According to r2SCAN+rVV10, hexagonal ScGa₂ (P6/mmm, no. 191) has a volume of 17.3 Å³ per atom. Experimentally, ScGa2 (Imma) has a volume of 18.06 Å³/atom (diffraction).
According to r2SCAN+rVV10, Ga3Se4 (P2/c) has a volume of 25.4 Å³ per atom.
At the r2SCAN+rVV10 level, orthorhombic K₂ZnTe₂ (Ibam, no. 72) shows a volume of 34.7 Å³ per atom.
At the r2SCAN+rVV10 level, monoclinic Ti₃AuSb₅ (P2₁/m, no. 11) shows a volume of 21.1 Å³ per atom.
According to r2SCAN meta-GGA, Th2OsAl3 (P63/mmc) has a volume of 20.3 Å³ per atom.
According to r2SCAN meta-GGA, cubic ZrW (Fd3̄m, no. 227) has a volume of 18.4 Å³ per atom.
According to r2SCAN+rVV10, monoclinic V₃Sb₄ (C2/m, no. 12) has a volume of 21.2 Å³ per atom.
According to r2SCAN meta-GGA, monoclinic SrRu₂Si (P2₁/m, no. 11) has a volume of 22.5 Å³ per atom.
According to r2SCAN+rVV10, monoclinic Ru₂SiO₇ (P2₁, no. 4) has a volume of 11.7 Å³ per atom.
According to r2SCAN meta-GGA, orthorhombic MgSiO₃ (Pnma, no. 62) has a volume of 8.6 Å³ per atom. In experiments on MgSiO3 (Pnma), the volume is 8.13 Å³/atom (diffraction).
According to r2SCAN+U, monoclinic CoWO₄(CO₂) (Pc, no. 7) has a volume of 12.2 Å³ per atom.
At the r2SCAN+U level, monoclinic Na₂CrCl₄ (P2₁/c, no. 14) shows a volume of 22.5 Å³ per atom. Experiment gives it a volume of 22.69 Å³/atom (diffraction).